First-principles data

We ran GW (G0W0@PBEsol) on tetragonal lithium tantalate (space group P4/mbm, tetragonal) and found that its calculated band-gap energy is 3.72 eV. As measured, LiTaO3 (R3c) has a band gap of 4.8 eV.
We ran DFT (LDA) on MnTe (space group Fm-3m) (at 3 GPa) and found that its net magnetization is 1.93 Bohr magnetons per atom.
We ran DFT (LDA) on α-cristobalite-like CO2 (space group P41212) (-3.6% biaxial strain in the (001) plane, other dimensions held) and found that its calculated band-gap energy is 6.51 eV.
We ran DFT (LDA) on monoclinic HMnO2 (space group P21/c, monoclinic) (+3% axial strain along [100] at fixed cross-section) and found that its net magnetization is 0.50 Bohr magnetons per atom.
We ran MACE-MPA-0 (machine-learned potential) on monoclinic Zn4HfSnO8 (space group P2/m, monoclinic) and found that its bulk modulus is 152 GPa.
We ran PET-OMat-S (machine-learned potential) on trigonal CrMoN2 (space group P3m1, trigonal) (remark: without LO-TO splitting) and found that its highest optical phonon frequency at Γ is 617 cm^-1.
When tetragonal ordered Mg0.625Cd0.375S (space group P-42m, tetragonal) is calculated with DFT-HSE06, the calculated band-gap energy is 3.52 eV.
When monoclinic AlGa3Sb3As (space group Cm, monoclinic) is calculated with DFT-PBEsol, the G_Hill is 31.71 GPa, the Hill Young's modulus EH is 79.84 GPa, the Poisson's ratio νH in the Hill approximation is 0.259, the Vickers hardness (empirical model) is 4.789 GPa, the aggregate compressional wave velocity VP is 4.342 km/s and the aggregate shear-wave velocity VS is 2.477 km/s.
We ran PW91 on tetragonal Ti2Pt2GeSi (space group P-4m2, tetragonal) and found that its hole effective mass (harmonic mean over directions) is 0.712 m0, its G_Hill is 62.33 GPa, its Hill Young's modulus EH is 166.4 GPa, its elastic modulus C11 is 262.8 GPa and its elastic modulus C12 is 98.57 GPa.
When monoclinic WV3SeTe7 (space group Pm, monoclinic) ((001) in-plane biaxial strain of -0.5%) is calculated with r2SCAN+rVV10, the a-axis lattice constant is 6.314 Å, the b is 3.434 Å, the cell parameter along the c axis is 13.31 Å, the D_calc is 7.533 g cm⁻³, the mean nearest-neighbour (NN) spacing is 2.654 Å and the d_min(Te–first shell) is 2.626 Å.
When TcN (space group P63/mmc) (-1.2% biaxial strain in the (0001) plane) is calculated with CHGNet 0.3.0 (machine-learned potential), the strain-induced change in total energy is 1.676 meV per atom and the half-trace of the in-plane stress tensor (compression negative) is -2.418 GPa.
When orthorhombic Ba2ZrTiO6 (space group Pmm2, orthorhombic) ([001]–[100] shear strain: +2.25%) is calculated with DFT-PBE (remark: doubtful: the cells may differ in a second way, such as a distortion that only some of them made, so their differences needn't come from the stated change), the calculated band-gap energy is 2.69 eV. Experimentally, unstrained Ba2ZrTiO6 (alloy, Pm-3m) has a band gap of 3.3 eV (diffuse reflectance).
We ran DFT-PBE on trigonal SnGe2Te3 (space group P-3m1, trigonal) ((0001) in-plane biaxial strain of -1%) and found that its strain-induced change in total energy is 1.529 meV per atom and its half-trace of the in-plane stress tensor (compression negative) is -0.846 GPa.
When hexagonal zinc sulphide (space group P63mc, hexagonal) ((0001) in-plane biaxial strain of +2%) is calculated with Stillinger-Weber (force field), the strain-induced change in total energy is 4.552 meV per atom and the half-trace of the in-plane stress tensor (compression negative) is 1.888 GPa.
We ran DFT-HSE06 on LaSbO3 (space group P21/m) (on the lattice of LaAsO3) and found that its calculated Eg (direct) is 2.039 eV.
When wolframite-type scandium tantalate (under biaxial strain of -4.5% in the (001) plane, other dimensions fixed) is calculated with DFT-HSE06, the calculated band-gap energy is 5.79 eV.